Computed values

[WC] Lu [P63/mmc, #194]: D(E) averaged from about 0.2 eV below to about 0.2 eV above E_F = 1.634 states/eV per atom, mean carrier speed at the Fermi energy = 3.053 10⁵ m/s
[PBE] hcp Cd: D(E) averaged from about 0.2 eV below to about 0.2 eV above E_F = 0.255 states/eV per atom, mean carrier speed at the Fermi energy = 13.09 10⁵ m/s, unscreened plasma energy averaged over polarisation directions = 7.766 eV, ħω_p,ab = 7.656 eV, c-axis Drude plasma frequency = 7.979 eV, ρ_0λ averaged over transport directions = 12.39 10⁻¹⁶ Ω m²
[r2SCAN] Ba2N [R-3m, #166]: D(E) averaged from about 0.2 eV below to about 0.2 eV above E_F = 0.515 states/eV per atom, mean carrier speed at the Fermi energy = 3.151 10⁵ m/s, unscreened plasma energy averaged over polarisation directions = 2.128 eV, ħω_p,ab = 2.576 eV, c-axis Drude plasma frequency = 0.561 eV, ρ_0λ averaged over transport directions = 37.56 10⁻¹⁶ Ω m²
[PBE] rock-salt ZrN [Fm-3m, #225]: D(E) averaged from about 0.2 eV below to about 0.2 eV above E_F = 0.337 states/eV per atom, mean carrier speed at the Fermi energy = 10.16 10⁵ m/s
[r2SCAN] Hf2CuAl [P4/mmm, #123], cell parameters taken from Ti2CuAl: D(E) averaged from about 0.2 eV below to about 0.2 eV above E_F = 0.476 states/eV per atom, mean carrier speed at the Fermi energy = 4.653 10⁵ m/s, G_Hill = 90.14 GPa, VRH-averaged elastic modulus E = 237.0 GPa, second-order elastic constant C11 = 303.4 GPa, second-order elastic constant C12 = 149.3 GPa
[WC] AlB2-type ScB2, sheared by +3% between the [11-20] and [0001] axes: D(E) averaged from about 0.2 eV below to about 0.2 eV above E_F = 0.305 states/eV per atom, mean carrier speed at the Fermi energy = 6.050 10⁵ m/s, E_strain = 5.197 meV per atom, shear stress = 5.579 GPa
[LDA] RuCoSi2 [P4/mmm, #123]: D(E) averaged from about 0.2 eV below to about 0.2 eV above E_F = 0.457 states/eV per atom, mean carrier speed at the Fermi energy = 3.887 10⁵ m/s
[PBE] Au2CuIn [P-6m2, #187]: D(E) averaged from about 0.2 eV below to about 0.2 eV above E_F = 0.289 states/eV per atom
[PBE] Cu3Au-type InPt3: D(E) averaged from about 0.2 eV below to about 0.2 eV above E_F = 0.778 states/eV per atom, mean carrier speed at the Fermi energy = 3.847 10⁵ m/s
[LDA (VWN)] ZrTiC [R3m]: D(E) averaged from about 0.2 eV below to about 0.2 eV above E_F = 0.559 states/eV per atom, mean carrier speed at the Fermi energy = 3.141 10⁵ m/s
[PBE] InBAs2 [R3m, #160]: D(E) averaged from about 0.2 eV below to about 0.2 eV above E_F = 0.114 states/eV per atom
[r2SCAN] Ag2AuGe [F-43m, #216], cell parameters taken from Li2AuGe: D(E) averaged from about 0.2 eV below to about 0.2 eV above E_F = 0.223 states/eV per atom, mean carrier speed at the Fermi energy = 9.739 10⁵ m/s
[PBEsol] L12 YPt3 [Pm-3m, #221], +2% (001) biaxial strain, out-of-plane dimension fixed: D(E) averaged from about 0.2 eV below to about 0.2 eV above E_F = 0.724 states/eV per atom, mean carrier speed at the Fermi energy = 3.907 10⁵ m/s, unscreened plasma energy averaged over polarisation directions = 4.822 eV, ħω_p,ab = 4.791 eV, c-axis Drude plasma frequency = 4.885 eV, ρ_0λ averaged over transport directions = 10.77 10⁻¹⁶ Ω m²
[LDA] Tl [Im-3m]: D(E) averaged from about 0.2 eV below to about 0.2 eV above E_F = 0.433 states/eV per atom, mean carrier speed at the Fermi energy = 13.02 10⁵ m/s, G_Hill = 8.10 GPa, VRH-averaged elastic modulus E = 22.89 GPa, second-order elastic constant C11 = 48.30 GPa, second-order elastic constant C12 = 41.51 GPa; vs expt.: C11 43 GPa (at 523 K, by inelastic neutron scattering), C12 39 GPa (at 523 K, by inelastic neutron scattering); Tl (P63/mmc): shear modulus 2.67 GPa; Tl (hexagonal, P63/mmc): Young's modulus 8.1 GPa
[PBEsol+SOC] TaNbC2 [P-6m2, #187]: D(E) averaged from about 0.2 eV below to about 0.2 eV above E_F = 0.807 states/eV per atom, mean carrier speed at the Fermi energy = 3.389 10⁵ m/s
[PBE] ZrTaGe2 [P4/mmm, #123]: D(E) averaged from about 0.2 eV below to about 0.2 eV above E_F = 0.529 states/eV per atom, mean carrier speed at the Fermi energy = 4.564 10⁵ m/s